Calculated properties

EAM (force field) predicts that Ag3 Co3 Mo2 (space group No. 38) (+3% uniaxial strain parallel to [010]) has an energy difference ΔE with respect to the unstrained lattice of 4.698 meV atom⁻¹ and a uniaxial stress (+ tensile, − compressive) of 3.173 GPa.
r2SCAN gives Ba2 F6 Pd1 (space group No. 139) a volume per atom of 15.7 Å3/atom. In experiments on Ba2 F6 Pd1 (Cmce), the volume is 18.02 Å³/atom (diffraction).
r2SCAN gives Co8 Ga1 (space group No. 139) a magnetization M of 1.54 Bohr magnetons per atom.
PET-MAD-S 1.6+D3(BJ) (machine-learned potential) predicts that Mg1 Se4 Zn3 (space group No. 215) has a frequency of the lowest Γ-point optical mode (negative values denote imaginary frequencies) of 72.54 cm^-1.
r²SCAN+D3(BJ) gives Ga2 In1 Se2 Te1 (space group No. 156) a volume per atom of 28.1 Å3/atom.
mTASK gives Li1 O4 Tc1 (space group No. 63) an energy at which optical absorption first reaches 10 per micrometre of 4.594 eV, a reflectance R at λ = 589 nm of 11.08 %, a refractive index at 589 nm of 1.998, a k (589 nm) of 0.000, a refractive index at 193 nm of 0.781 and a k (193 nm) of 0.609.
rVV10 gives C1 S2 (space group No. 62) (at a pressure of 0.5 GPa) a volume per atom of 23.8 Å3/atom.
PBEsol predicts that Ag1 Au3 (space group No. 139) has a Debye temperature from elastic wave velocities of 175.4 K.
revM06 gives In4Al2NAs5 (space group P3m1) (at 4.5 GPa) a theoretical bandgap of 1.36 eV.
PBEsol predicts that Mn1 Ni1 Rh1 Ta1 (space group No. 119) has a density ρ of 12.54 g/cm³, a mean nearest-neighbour distance of 2.640 Å, a unit-cell parameter a of 3.733 Å, a c-axis lattice parameter of 7.556 Å and a Ni-site bond length averaged over the 12 nearest neighbours of 2.650 Å.
HSE06+D3 predicts that Hf2 S5 Se1 Sn1 (space group No. 156) has a unit-cell parameter a of 3.647 Å, a c-axis lattice parameter of 18.29 Å, a density ρ of 5.636 g/cm³, a mean nearest-neighbour distance of 2.555 Å, a shortest center-to-vertex distance in the Se coordination polyhedron of 2.653 Å and a maximum first-shell Se–neighbour separation r_max of 2.653 Å.
SevenNet-0 (machine-learned potential) gives Ge4 Mg1 Sr4 Zn3 (space group No. 44) a formation enthalpy of -0.52 eV atom⁻¹.
PBEsol gives Ag5 As1 Ga1 (space group No. 123) a formation enthalpy of 0.06 eV atom⁻¹.
PBEsol gives O8 Pb5 Sn3 (space group No. 107) a CBM effective mass of 0.28 m_0.
r2SCAN predicts that Li2 O1 (space group No. 141) has a volume per atom of 9.0 Å3/atom. In experiments on Li2 O1 (Fm-3m), the volume is 8.26 Å³/atom (diffraction).
HSE06 predicts that Co2 Fe4 Pd1 (space group No. 107) ((110) in-plane biaxial strain of -0.8%) has a density of states within about 0.2 eV of the Fermi energy of 0.326 states/eV per atom, a spin polarization near E_F of -37.19 % and a maximum site-projected spin moment of 3.330 Bohr magnetons.
PET-MAD-S 1.6 (machine-learned potential) predicts that C2 Hf2 N1 V1 (space group No. 44) has a formation enthalpy of -1.18 eV atom⁻¹.
r2SCAN predicts that NbRu5Al4 (space group P4/mmm) has a density of states within about 0.2 eV of the Fermi energy of 0.581 states/eV per atom.
HSE06 predicts that Ru1 Ta1 W2 (space group No. 225) has a theoretical bandgap of 0.00 eV.
MACE-MPA-0 (machine-learned potential) predicts that N2 W1 Zn1 (space group No. 186) has a bulk elastic modulus of 239 GPa.
PET-OMat-S (machine-learned potential) predicts that Y2Nb2CSi2 (space group C2/m) has a volume per atom of 18.8 Å3/atom.
r2SCAN gives Cd1 Mg1 Se6 Zn4 (space group No. 156) a frequency of the lowest Γ-point optical mode (negative values denote imaginary frequencies) of 27.35 cm^-1.
PBEsol gives GaHfZr2N4 (space group P2/m) a formation enthalpy of -1.34 eV atom⁻¹.
r2SCAN gives MnNiZn6 (space group I4/mmm) (at 12 GPa) a magnetization M of 0.00 Bohr magnetons per atom.